cubic GaMo4S8: calculated and measured properties

Volume. Calculations give 18.79 Å³/atom with B3LYP, 17.76 Å³/atom with HSE06, 18.23 Å³/atom with CHGNet 0.3.0 (machine-learned potential), 17.41 Å³/atom with AM05, 17.93 Å³/atom with r²SCANh, 18.89 Å³/atom with LAK, 18.05 Å³/atom with r2SCAN, 16.97 Å³/atom with LDA, 17.83 Å³/atom with rev-vdW-DF2, 18.24 Å³/atom with SevenNet-0 (machine-learned potential), 17.36 Å³/atom with PBEsol, 17.76 Å³/atom with PBE0, 18.18 Å³/atom with PBE and 19.42 Å³/atom with BLYP. In the lab it is 17.77 Å³/atom (diffraction).

Lattice constant a. Calculations give 9.749 Å with r²SCAN+D4, 9.592 Å with LDA, 9.735 Å with vdW-DF3-opt2, 9.88 Å with rVV10, 9.738 Å with HSE06, 9.814 Å with PBE, 9.674 Å with AM05, 9.769 Å with MS2, 10.03 Å with BLYP, 9.679 Å with PBE+D3, 9.665 Å with PBEsol, 9.769 Å with r²SCANh, 9.79 Å with r2SCAN and 9.739 Å with PBE0. In the lab it is 9.73 Å (single crystal, X-ray diffraction) and 9.74 Å (diffraction).